{"formula": "In3AlP4", "sg": "P-4m2", "xc": "GW (G0W0 from PBEsol)", "theoretical smallest valence-to-conduction band gap at the same k-point [eV]": 1.712, "observed": "In3AlP4 (alloy, P63mc): band gap 2.05 eV (nanostructure, 300 K, cathodoluminescence)"}
{"formula": "ordered Cd0.2Hg0.2Zn0.6S", "sg": "R3m", "case": "+1.6% equibiaxial strain in (0001)", "xc": "r²SCAN", "ε_⊥ (normal to the (0001) plane) [%]": -1.139}
{"formula": "Bi2Sn2Te5", "sg": "R3m", "xc": "GGA-PBE", "remark": "doubtful: it includes the strain energy of another functional's geometry", "ΔH_f [eV per atom]": -0.24}
{"formula": "Cd2PbS3", "sg": "Imm2", "xc": "SevenNet-l3i5 (machine-learned potential)", "V/N [A^3/atom]": 29.2}
{"formula": "NbO4V", "sg": "Pc", "case": "-1.6% equibiaxial strain in (001)", "xc": "GGA-PBEsol", "a [Å]": 5.446, "lattice constant b [Å]": 4.624, "c-axis lattice parameter [Å]": 5.600, "ρ_calc [g cm⁻³]": 5.406, "avg. NN distance r_NN [Å]": 1.926, "minimum first-shell coordination distance d_min of Nb [Å]": 1.918}
{"formula": "ordered ScGa0.5Al0.5O3", "sg": "R3", "xc": "GGA-PBEsol", "ΔH_f [eV per atom]": -3.04}
{"formula": "GaScTe3", "sg": "P3m1", "case": "constrained to the ScInTe3 lattice", "xc": "HSE", "theoretical smallest valence-to-conduction band gap at the same k-point [eV]": 0.773}
{"formula": "NaSe2V", "sg": "R-3m", "xc": "GGA-PBE", "a [Å]": 3.774, "c-axis lattice parameter [Å]": 20.64, "ρ_calc [g cm⁻³]": 4.538, "avg. NN distance r_NN [Å]": 2.690, "observed": "a = 3.735, c = 20.639 Å (type II, NaCrS2 type, 300 K, X-ray diffraction), density 4.63 g/cm³ (type II, NaCrS2 type, 300 K, X-ray density, X-ray diffraction)"}